Computed values

La5Si2Sb (Fmmm)
functional: r2SCAN
cell length a: 11.52 Å
lattice constant b: 11.52 Å
unit-cell parameter c: 14.47 Å

copper selenophosphate (P-43m), Sb replacing Se (SbSe), site fraction 1/16
functional: r2SCAN
cell length a: 5.501 Å
average bond length at the dopant site (4 nearest neighbors): 2.517 Å
atomic volume change ΔΩ/Ω_0: 1.508 %

Pt5S2Se6Te2 (Cm)
functional: rVV10
electronic density of states near the Fermi level (within about 0.4 eV): 0.307 states/eV per atom

TiClI2 (Ama2), neutral Cl vacancy defect (VCl), relative to the pure elements, supercell of 32 atoms
functional: r²SCAN+D3(BJ)
formation energy E_f: 2.9 eV

Sr2Bi2O5 (P21/c), Sb replacing Bi (SbBi), site fraction 1/8
functional: HSE06
calculated maximum gap around the Fermi energy: 3.113 eV
calculated HOMO-LUMO gap: 3.113 eV

Ca2Sn2AsP, (110) film, about 12 Å thick, with Ba for the outermost Ca
functional: LDA
electronic density of states near the Fermi level (within about 0.2 eV): 0.271 states/eV per atom

CdHg3Se3S (R3m)
functional: PBEsol
cell volume per atom: 28 Å3/atom

BaRh3B2 (P6/mmm), Fe replacing Rh (FeRh), site fraction 1/18
functional: HISS
electronic density of states near the Fermi level (within about 0.4 eV): 0.162 states/eV per atom

potassium hexachloromanganate(IV) (Fm-3m), Se replacing Cl (SeCl), site fraction 1/24
functional: HSE06
cell spin magnetic moment: 15 μB
max. atomic spin moment m_s: 3.527 μB

scheelite-type BaMoO4 (I41/a)
functional: RS-DDH
calculated maximum gap around the Fermi energy: 6.717 eV
calculated HOMO-LUMO gap: 6.717 eV
experiment: band gap = 4.43 eV (Urbach fit of absorption edge)

Tl2PdHgCl6 (C2/m), (100)-oriented surface, 10.3 Å thick film
functional: HSE12s
electron affinity (EA): 3.8 eV

Ti3Ru (Fm-3m), (110)-oriented surface, 4.4 Å thick film
functional: r²SCAN+SOC
surface energy: 2.0 J/m²

Mo3S3I (R-3)
functional: vdW-DF-C09
electronic density of states near the Fermi level (within about 0.4 eV): 0.584 states/eV per atom

CdHg3S2Te2 (Amm2)
functional: r²SCAN+D3(BJ)
remark: doubtful: it includes the strain energy of another functional's geometry
heat of formation: -0.3 eV atom⁻¹

HfIrRh2 (P4/mmm)
functional: HISS
electronic density of states near the Fermi level (within about 0.4 eV): 0.475 states/eV per atom

Mn5Ge3 (Im-3m)
functional: HSE06
calculated VBM–CBM gap: 0.0 eV
experiment: Mn5Ge3 (P63/mcm): band gap = 0 eV (metallic, no gap)

zeta-Ti4N3
functional: OFR2
electronic density of states near the Fermi level (within about 0.2 eV): 0.540 states/eV per atom

Sr2GeN2 (Cmce), (110) surface, 9.7 Å film
functional: HSE06
ionization energy: 2.9 eV

Ru2PtAl3 (P4/mmm)
functional: PBEsol
remark: without LO-TO splitting
highest Γ-point phonon frequency: 357 cm⁻¹

La2Ir3Ga (R-3m), Ni replacing Ir (NiIr), site fraction 1/12
functional: r²SCAN+rVV10
electronic density of states near the Fermi level (within about 0.4 eV): 0.521 states/eV per atom

Cu4Zn5 (I4/mmm)
functional: SevenNet-l3i5 (machine-learned potential)
remark: doubtful: it relaxed to a cell whose proportions differ from the given one's by over 8%; without LO-TO splitting
highest Γ-point phonon frequency: 194 cm⁻¹

Ta9Ni2S6 (P-62m)
functional: PBEsol+DMFT
largest persistent d-electron local moment in the paramagnet: 0.067 μB
maximum equal-time d-shell moment: 1.091 μB

Ta3Nb2TiC6 (P-1)
functional: HSE06
electronic density of states near the Fermi level (within about 0.4 eV): 0.280 states/eV per atom

Ta2CN (P3m1), (11-20)-oriented surface, 6.5 Å thick film
functional: r2SCAN
nearest-neighbor distance averaged over all atoms: 2.001 Å
extent of the slab's atomic coordinates along the surface normal: 5.118 Å
minimum interatomic distance: 1.966 Å

ScRhZn4 (F-43m), neutral Sc-on-Rh antisite, 24-atom cell
functional: DD-r²SCANH
calculated HOMO-LUMO gap: 0.000 eV
max. atomic spin moment m_s: 0.556 μB

Ta3Nb5P8 (Cm)
functional: optB88-vdW
electronic density of states near the Fermi level (within about 0.4 eV): 0.238 states/eV per atom

Pt7Cu5 (C2/m), (010)-oriented surface, 4.0 Å thick film
functional: PBEsol
surface energy: 2.3 J/m²

In7AlAs3Sb5 (P3m1), B substituting for Al, 1 in 4
functional: r2SCAN
calculated HOMO-LUMO gap: 0.000 eV

TiAgAl2 (P4mm), (110) surface, 10.5 Å film
functional: HSE06
work function: 4.1 eV

PtNi2Si4 (R-3m), (11-20)-oriented surface, 9.2 Å thick film
functional: r2SCAN
calculated VBM–CBM gap: 0.0 eV

CaRh2 (Fd-3m), neutral Rh vacancy defect (VRh), 24 atoms/cell
functional: optB88-vdW
electronic density of states near the Fermi level (within about 0.4 eV): 1.001 states/eV per atom

Cu2Sb2S5, Ti replacing Sb (TiSb) in a sheet, site fraction 1/8
functional: LDA
work function: 6.0 eV